Calculated properties

Calculations on chalcopyrite ZnGeP2 (start: r²SCAN) with G0W0 from r2SCAN yield a min. E_g^dir (G0W0, r2SCAN start) of 2.08 eV and an offset of the smallest direct gap above the band gap in G0W0 starting from r2SCAN of 0.08 eV. Measurements on it find a smallest direct gap of 2.34 eV (chalcopyrite, 298 K, at Gamma).
With G0W0 from r2SCAN, we obtain for AlGa4LuLa2O12 (I41/acd) (start: r²SCAN) a min. E_g^dir (G0W0, r2SCAN start) of 5.90 eV and an offset of the smallest direct gap above the band gap in G0W0 starting from r2SCAN of 0.04 eV.
With G0W0 from r2SCAN, we obtain for ScRb3As2 (Ibam) (start: r²SCAN) a min. E_g^dir (G0W0, r2SCAN start) of 1.60 eV and an offset of the smallest direct gap above the band gap in G0W0 starting from r2SCAN of 0.00 eV.
Calculations on AlInP2 (I-42d) (start: r²SCAN) with G0W0 from r2SCAN yield a min. E_g^dir (G0W0, r2SCAN start) of 2.52 eV and an offset of the smallest direct gap above the band gap in G0W0 starting from r2SCAN of 0.00 eV. In the lab, Al0.5In0.5P (alloy, F-43m) shows a smallest direct gap of 2.61 eV (film, 6e+17 carriers per cm³, p-type cladding layer in laser structure, photoreflectance).
With G0W0 from r2SCAN, we obtain for RaPo (Fm-3m) (start: r²SCAN) a min. E_g^dir (G0W0, r2SCAN start) of 2.85 eV and an offset of the smallest direct gap above the band gap in G0W0 starting from r2SCAN of 0.00 eV.
Calculations on delta-VO5P with G0W0 from r2SCAN yield a min. E_g^dir (G0W0, r2SCAN start) of 3.97 eV and an offset of the smallest direct gap above the band gap in G0W0 starting from r2SCAN of 0.00 eV.
Calculations on SmRbS2 (R-3m) (start: r²SCAN) with G0W0 from r2SCAN (remark: 4f levels left out) yield a min. E_g^dir (G0W0, r2SCAN start) of 4.55 eV and an offset of the smallest direct gap above the band gap in G0W0 starting from r2SCAN of 0.55 eV.
With G0W0 from r2SCAN, we obtain for MoO3·H2O (P-1) a min. E_g^dir (G0W0, r2SCAN start) of 5.76 eV and an offset of the smallest direct gap above the band gap in G0W0 starting from r2SCAN of 0.07 eV.
Calculations on TaLaO4 (I41/a) with G0W0 from r2SCAN yield a min. E_g^dir (G0W0, r2SCAN start) of 7.32 eV and an offset of the smallest direct gap above the band gap in G0W0 starting from r2SCAN of 0.00 eV.
Calculations on SrTl2Te2 (R-3m) (start: r²SCAN) with G0W0 from r2SCAN yield a min. E_g^dir (G0W0, r2SCAN start) of 2.34 eV and an offset of the smallest direct gap above the band gap in G0W0 starting from r2SCAN of 0.43 eV.
Calculations on Ir2CdSe4 (Fd-3m) (start: r²SCAN) with G0W0 from r2SCAN yield a min. E_g^dir (G0W0, r2SCAN start) of 1.53 eV and an offset of the smallest direct gap above the band gap in G0W0 starting from r2SCAN of 0.08 eV.
With G0W0 from r2SCAN, we obtain for orthorhombic PbSrO3 (start: r²SCAN) a min. E_g^dir (G0W0, r2SCAN start) of 1.62 eV and an offset of the smallest direct gap above the band gap in G0W0 starting from r2SCAN of 0.00 eV. In experiments on it, the band gap is 1.76 eV (optical).